Formula  Symmetry  Case  Theory  Remark  Result  experimental value
hexagonal In3 Sn3 Zr10  P-62m  -  r²SCAN+rVV10  -  mean linear thermal expansion coefficient at room temperature within the full quasi-harmonic approximation (r2SCAN) 8.5 ×10⁻⁶ K⁻¹; fraction of the positive contribution to thermal expansion canceled by modes with negative Grüneisen parameters at room temperature (r2SCAN) 0.00 %  -
triclinic C20 F28 Mg1 N2  P-1  (001) surface  r²SCAN+rVV10  -  specific surface energy 0.10 J m⁻²  -
B2 MgAg  Pm-3m  -  r²SCAN  -  average volume per atom 18.0 Å³ per atom  volume = 18.16 Å³/atom (diffraction)
ZrOsSi  P-62m  no spin  r²SCAN  -  calculated density 10.76 g/cm3; cohesive energy 7.06 eV atom⁻¹; electronic DOS g(EF) 0.444 per eV per atom  -
NaPrF4  P1  (-111) surface  r²SCAN+rVV10  4f levels left out  semilocal EA 0.90 eV; semilocal IP 9.01 eV  -
monoclinic Mo2 O9 Zn3  P21/m  -  r²SCAN  -  average volume per atom 14.6 Å³ per atom  volume = 14.68 Å³/atom (diffraction)
NiAs-type AlAs  P63/mmc  -  r²SCAN  -  average volume per atom 18.1 Å³ per atom  AlAs (F-43m): volume = 22.67 Å³/atom (diffraction)
cubic Mg1 N4 Ti3  Pm-3m  -  r²SCAN  -  calculated band-gap energy 0.00 eV  -